Simulation summary

GFN1-xTB (tight binding) run on SnSi4C5 (I-4) (remark: doubtful) finished: mean electron mass = 0.44 electron masses
DFT (PBEsol) run on ZnFe2S4 (Fd-3m, no. 227) (remark: doubtful) finished: density of states within about 0.4 eV of the Fermi level = 0.786 states/eV per atom, spin polarisation near the Fermi level = -78.16 %
HSE06@PBE run on HfSiO4 (hafnium orthosilicate) (F-43m, no. 216), uniaxial strain ε = -2.4% along [111] finished: computed band gap = 6.38 eV [experiment: unstrained HfSiO4 (amorphous): band gap 6.0 eV]
DFT (PBEsol) run on HfZrSe10, two-dimensional (2D) nanosheet, +1% in-plane biaxial strain (remark: doubtful) finished: work function = 5.11 eV
GLLB-SC run on MgCd2HgTe4 (Cm, no. 8) finished: mean electron mass = 0.10 electron masses
PBE+U run on Li4Sc3Mn3O12 (F222) finished: lattice constant a = 5.735 Å, lattice constant b = 9.493 Å, lattice constant c = 17.23 Å
DFT (PBEsol) run on MgZn4S4Se (R3m, no. 160), uniaxial strain ε = +3% along [0001] finished: computed band gap = 1.24 eV
r2SCAN meta-GGA run on In2GaP3 (Imm2), +4.5% shear strain between [010] and [001] finished: energy relative to the unstrained cell = 7.963 meV/atom, shear stress = 2.380 GPa
SCAN run on TaN (P63/mmc), on the lattice of MoN finished: density of states within about 0.2 eV of the Fermi level = 0.190 states/eV per atom
MACE-MPA-0 (machine-learned potential) run on Sc2InGaO6 (R3, no. 146), (11-20) biaxial strain, ε = +1% finished: energy relative to the unstrained cell = 1.862 meV/atom, mean in-plane stress, positive in tension = 2.500 GPa
SevenNet-0 (machine-learned potential) run on TiCu (P4/mmm) finished: volume = 14.6 Å³ per atom [experiment: volume 14.08 Å³/atom (diffraction)]
DFT (PBE) run on Y2Cr5Mn (R3m, no. 160) finished: lattice constant a = 5.228 Å, lattice constant c = 47.28 Å
DFT (PBE) run on low cristobalite (silicon dioxide) (remark: without LO-TO splitting) finished: top optical phonon = 1173 cm⁻¹ [experiment: highest zone-centre phonon 1196 cm⁻¹ (powder, infrared spectroscopy)]
DFT (PBEsol) run on Ti2CO2 (I-4m2), at 3 GPa (remark: doubtful) finished: static permittivity = 22.2
HSE06 hybrid DFT run on GeBi2Te4, two-dimensional (2D) nanosheet finished: computed band gap = 1.36 eV
DFT-LDA run on Sn2SSe3, two-dimensional (2D) nanosheet (remark: doubtful) finished: electron affinity = 5.51 eV
LAK run on CrTaN2 (P4/mmm, no. 123) (remark: doubtful: it includes the strain energy of another functional's geometry) finished: energy of formation = -0.84 eV per atom
AM05 run on TaNb3P4 (Pm, no. 6), uniaxial strain ε = +0.5% along [001] finished: density of states within about 0.2 eV of the Fermi level = 0.711 states/eV per atom
PET-OMat-S (machine-learned potential) run on RuSi (ruthenium monosilicide) (Pm-3m, no. 221), lattice parameters set to CoSi values (remark: without LO-TO splitting) finished: top optical phonon = 367 cm⁻¹
r2SCAN meta-GGA run on LaScTa2S8 (Cm, no. 8) finished: energy of formation = -1.48 eV per atom
DFT (PBEsol) run on CdAg (Pm-3m) finished: volume = 18.1 Å³ per atom [experiment: volume 18.46 Å³/atom (diffraction)]
r2SCAN meta-GGA run on Ca4P2O (I4/mmm, no. 139) finished: density = 2.598 g/cm³, mean distance to the nearest neighbour = 2.529 Å, lattice constant a = 4.498 Å, lattice constant c = 15.05 Å, mean distance from the P site to its 9 nearest neighbours = 3.106 Å [experiment: a = 4.497 Å]
DFT (PBEsol) run on In2TaVO8 (Amm2, no. 38) finished: volume = 14.2 Å³ per atom
DFT (PBE) run on Cu3Au-type PtCu3 (remark: doubtful) finished: mean Fermi velocity = 5.874 10⁵ m/s